Simulation summary

[PBE] Tb2Ni3Si5 (Ibam): unit-cell parameter a = 9.583 Å, lattice constant b = 11.17 Å, c-axis lattice parameter = 5.651 Å; vs lab value: a = 9.544, b = 11.136, c = 5.629 Å (polycrystal, 25 K, neutron powder diffraction just above the Néel point, on the paper's own axes)
[PBEsol] aluminum nitride (P6_3/mmc, No. 194), uniaxially strained by +0.75% along [11-20]: lowest q = 0 optical phonon frequency ν_opt (minus sign if imaginary) = 184.0 1/cm
[TPSS] Al5PAs4 (Cm): orientationally averaged effective hole mass (harmonic average) = 0.275 mₑ
[PBE+U] Mg2FeOF4 (Cmcm, No. 63): formation energy = -3.19 eV per atom
[PBEsol] TaNbSe8 (P422), +0.8% biaxial strain in the (001) plane: density of states within about 0.2 eV of the Fermi energy = 0.260 states/eV per atom, energy relative to the unstrained structure = 1.167 meV atom⁻¹, average in-plane normal stress (+ tensile, − compressive) = 1.085 GPa
[MACE-MPA-0+D3(BJ) (machine-learned potential)] tetragonal bismuth oxybromide (P4/nmm, No. 129): lowest q = 0 optical phonon frequency ν_opt (minus sign if imaginary) = 57.78 1/cm
[HSE06] YAl3N4 (P3m1, No. 156): calculated direct gap E_g,dir = 3.770 eV
[PBE] L10 MnNi, pressurized to 6 GPa: net spin moment = 0.00 μ_B/atom